First-principles data

Crystal; Space group; Theory; Magnetic moment [μB per atom]; experimental value
orthorhombic Hf1 Y5 Zn6; Immm, no. 71; r²SCAN; 0.06; -
rhombohedral Al1 Cr6 Sn1; R-3, no. 148; r²SCAN; 0.00; -
cubic Cr1 F6 Sc1; Fm-3m, no. 225; r2SCAN+U; 0.00; -
monoclinic Fe2 La1 O6 Zn1; Pm, no. 6; r2SCAN+U; 0.00; -
Ba3BiO6; P21/c; r²SCAN; 0.10; -
hexagonal Al1 Co1 Gd3 S7; P63, no. 173; r²SCAN; 0.83; -
Na2PbReCl8; P2/m; r2SCAN+rVV10; 0.00; -
monoclinic Ba2 Co2 N1 P2; C2/m, no. 12; r²SCAN; 0.00; -
monoclinic Ir1 Li3 Na2 O6; C2/m, no. 12; r²SCAN; 0.17; -
NbCoNiRh; Pmmm; r²SCAN; 0.21; -
monoclinic Cu1 O3 Se1; P21/c, no. 14; r²SCAN; 0.00; Cu1 O3 Se1 (Pnma): saturation moment per atom = 0.14 μB (powder, magnetometry)
monoclinic Co1 Se2 Te1; P21/m, no. 11; r2SCAN+rVV10; 0.00; -
orthorhombic Co1 Cu1 Y2; Amm2, no. 38; r²SCAN; 0.15; -
monoclinic Ac2 Cs2 Np1 S6; C2/m, no. 12; r2SCAN+rVV10; 0.27; -
KNa2CrF6; P21/c; r2SCAN+U; 0.30; -
orthorhombic As2 K2 Li1 Mn1; Ibam, no. 72; r2SCAN+rVV10; 0.67; -
triclinic Cl6 Li2 Na1 Pd1; P1, no. 1; r²SCAN; 0.10; -
Sc3FeGa3; C2/m; r²SCAN; 0.00; -
triclinic Mg1 O4 V2; P1, no. 1; r2SCAN+U; 0.00; -
tetragonal Cr1 Mo1 Ni14; P4/mmm, no. 123; r²SCAN; 0.18; -
orthorhombic Ni3 Pt2 Rh3; Pmmm, no. 47; r²SCAN; 0.74; -
monoclinic Cr1 Pt2 Rh8; C2/m, no. 12; r²SCAN; 0.02; -
hexagonal As1 Sc5 Sn3; P63/mcm, no. 193; r²SCAN; 0.00; -
monoclinic Br8 Mn1 Zn2; C2/m, no. 12; r2SCAN+U+rVV10; 0.27; -